Calculated properties

Mo₆S₈Sb [R-3], biaxially strained by +3% in the (0001) plane by PBEsol => volume per atom 19 Å³ per atom
Ba2SrTi3O9 [Pmm2], -1% uniaxial strain along [100] by r2SCAN => volume per atom 13 Å³ per atom
Mo3VS8 [Imm2], +3% shear strain between [100] and [001] by r²SCAN+D3(BJ) => density of states within about 0.4 eV of the Fermi energy 0.227 states/eV per atom, strain energy 4.111 meV/atom, τ_shear 2.493 GPa
ZnGa2Se4 [I-4], on the lattice of ZnIn2Se4 by PET-OMAD-S (machine-learned potential) => K0 24 GPa [experiment: ZnGa2Se4 (defect stannite, I-42m): bulk modulus = 47 GPa (powder, 300 K, high-pressure X-ray diffraction)]
In2Ga3Al3N8 [Pm], -1% biaxial strain in the (001) plane by PBEsol => lattice parameter a 5.544 Å, lattice constant b 3.201 Å, unit-cell parameter c 10.66 Å, volumetric mass density 5.546 g cm⁻³, mean nearest-neighbour (NN) spacing 1.929 Å, shortest N–neighbor distance in the first coordination shell 1.863 Å
CdZnSi2O6 [R3] by SevenNet-l3i5 (machine-learned potential) => volume per atom 11 Å³ per atom
B2 AlRh by PBEsol => volume per atom 13 Å³ per atom
cubic SrTiO3 [Pm-3m] by LDA => electron effective mass 0.52 mₑ [experiment: electron mass = 1.3 m_e (density-of-states, degenerate n-type, Schottky barrier tunnelling)]
K₃SbTe₄ [R3c], uniaxial strain ε = -1.6% along [11-20] by PW91 => electron effective mass 0.45 mₑ
Co₂Ni₃Si₁₀ [R-3m] by MACE-MPA-0 (machine-learned potential) => lowest zone-center optical phonon frequency (negative if imaginary) 62.56 1/cm
RuAu4 [R-3m], +0.75% biaxial strain in the (0001) plane by SevenNet-0 (machine-learned potential) => volume per atom 17 Å³ per atom
LaScTa2Se8 [Cm] by MACE-MPA-0 (machine-learned potential) => shear modulus (VRH average) 15.21 GPa, Young's modulus E in the Hill approximation 39.80 GPa, Poisson's ratio (Voigt–Reuss–Hill average) 0.309, vL (polycrystal) 3.074 km/s, transverse wave speed cT in a polycrystalline solid 1.617 km/s, Debye characteristic temperature from elastic data 177.2 K
Fe2CoNi [P4/mmm] by LDA => lattice parameter a 2.849 Å, unit-cell parameter c 5.212 Å, volumetric mass density 9.004 g cm⁻³, mean nearest-neighbour (NN) spacing 2.398 Å, shortest Fe–neighbor distance in the first coordination shell 2.397 Å, distance from iron to the furthest atom in its first coordination sphere 2.849 Å
Li₂O₃V [Cc], ferromagnetic (100) planes stacked antiferromagnetically by PBE => net magnetization 0.0 Bohr magnetons per atom
As₃MoTa [C2/m], uniaxial strain ε = +0.5% along [100] by PBE => volume per atom 18 Å³ per atom
wurtzite InP [P6₃mc], uniaxial strain ε = +1.6% along [1-100] by Vashishta (force field) (remark: without LO-TO splitting) => highest-frequency Γ mode without LO–TO splitting 354 1/cm [experiment: unstrained InP (zinc blende, F-43m): highest zone-centre phonon = 305 cm⁻¹ (single crystal, 300 K, Raman scattering)]
MnS₂Zn [Cm] by PET-OMat-S (machine-learned potential) => shear modulus (VRH average) 23.47 GPa, Young's modulus E in the Hill approximation 62.52 GPa, Poisson's ratio (Voigt–Reuss–Hill average) 0.332, vL (polycrystal) 5.080 km/s, transverse wave speed cT in a polycrystalline solid 2.547 km/s, Debye characteristic temperature from elastic data 307.5 K
HfO₆Si₂ [C222], applied [001]–[100] shear of +1.5% by HSE06@PBE => calculated minimum direct band gap 6.897 eV
Hf₃O₈Ti [P-43m] by optB88-vdW => volume per atom 11 Å³ per atom
GeSi9 [I-4], -2.4% biaxial strain in the (001) plane by PBEsol => (001) out-of-plane strain 1.874 %
MoS₄W [P-6m2], biaxially strained by +3% in the (0001) plane by PET-OMat-S+D3(BJ) (machine-learned potential) => strain energy 25.41 meV/atom, mean in-plane stress σ∥ (positive = tensile) 7.472 GPa
Hg₃S₂Se₂Zn [Cm] by LDA (remark: without LO-TO splitting) => highest-frequency Γ mode without LO–TO splitting 297 1/cm
AsGaInN [Cm] by LDA => lowest zone-center optical phonon frequency (negative if imaginary) 39.07 1/cm
InLiO [P4/mmm], biaxially strained by +1.5% in the (001) plane by MACE-MPA-0 (machine-learned potential) => lowest zone-center optical phonon frequency (negative if imaginary) 74.80 1/cm